Q: What does PBE give for AlBP2 (space group P3m1)?
A: The hole mass (harmonic mean over directions) is 0.410 m_e.

Q: What does PBE+D3 give for antifluorite Na2O (pressure: 15 GPa) (remark: doubtful)?
A: The hole mass (harmonic mean over directions) is 4.093 m_e.

Q: What does PBEsol give for AlBPSb (space group P3m1)?
A: The hole mass (harmonic mean over directions) is 0.275 m_e, the shear modulus (Hill average) is 57.92 GPa, the Young's modulus (Hill average) is 143.4 GPa, the elastic constant C11 is 181.0 GPa and the elastic constant C12 is 49.79 GPa.

Q: What does rev-vdW-DF2 give for cuprite (Cu2O) (-1.5% biaxial strain in (001), no Poisson relaxation)?
A: The hole mass (harmonic mean over directions) is 0.370 m_e, the energy relative to the unstrained cell is 4.621 meV/atom and the mean in-plane stress, positive in tension is -3.833 GPa.
In the lab, unstrained Cu2O (Pn-3m) shows a hole mass of 0.58 m_e (cyclotron resonance).

Q: What does PBE give for CuAu-ordered Ga0.5Al0.5As (uniaxial [001] strain of +1.6%, laterally clamped)?
A: The hole mass (harmonic mean over directions) is 0.143 m_e.

Q: What does r2SCAN give for antifluorite Li2Se ([001] axis strained uniaxially by -0.8%)?
A: The hole mass (harmonic mean over directions) is 0.617 m_e, the energy relative to the unstrained cell is 0.239 meV/atom and the uniaxial stress, positive in tension is -0.506 GPa.

Q: What does PBEsol give for zinc-blende BP (space group F-43m) (applied [110]–[001] shear of +3.38%)?
A: The hole mass (harmonic mean over directions) is 0.289 m_e, the shear modulus (Hill average) is 163.1 GPa, the Young's modulus (Hill average) is 370.3 GPa, the energy relative to the unstrained cell is 7.721 meV/atom and the shear stress is 6.338 GPa.
Experiment gives unstrained BP (F-43m) a shear modulus of 136 GPa and a Young's modulus of 324 GPa.

Q: What does mBJ give for BeTe (space group F-43m) ([111] axis strained uniaxially by +2%)?
A: The hole mass (harmonic mean over directions) is 0.329 m_e.

Q: What does PBEsol give for MgO (space group Fm-3m) (at 1.5 GPa)?
A: The hole mass (harmonic mean over directions) is 0.845 m_e, the shear modulus (Hill average) is 128.4 GPa, the Young's modulus (Hill average) is 305.4 GPa, the elastic constant C11 is 305.5 GPa and the elastic constant C12 is 92.78 GPa.
As measured, MgO (Fm-3m) at ambient pressure has a C12 of 95.36 GPa. As measured, MgO (cubic, Fm-3m) at ambient pressure has a Young's modulus of 320 GPa. As measured, MgO (periclase, Fm-3m) at ambient pressure has a shear modulus of 130.3 GPa (298 K, isotropic average). As measured, MgO (rock salt, Fm-3m) at ambient pressure has a C11 of 299 GPa (single crystal, 300 K, rectangular parallelepiped resonance).

Q: What does r2SCAN give for fluorite CdF2 (pressure: 9 GPa)?
A: The hole mass (harmonic mean over directions) is 2.875 m_e.

Task: estimate the PBEsol result for c-BAs ([111] axis strained uniaxially by +1.5%).
Answer: hole mass (harmonic mean over directions) 0.231 m_e, shear modulus (Hill average) 126.8 GPa, Young's modulus (Hill average) 288.9 GPa, energy relative to the unstrained cell 3.042 meV/atom and uniaxial stress, positive in tension 4.810 GPa
In the lab, unstrained BAs (cubic, F-43m) shows a shear modulus of 128 GPa and a Young's modulus of 388 GPa (single crystal).

Q: What does PBE give for BeZnS2 (space group P-4m2) (uniaxial [100] strain of +1%, laterally clamped)?
A: The hole mass (harmonic mean over directions) is 0.451 m_e, the energy relative to the unstrained cell is 0.727 meV/atom and the uniaxial stress, positive in tension is 1.454 GPa.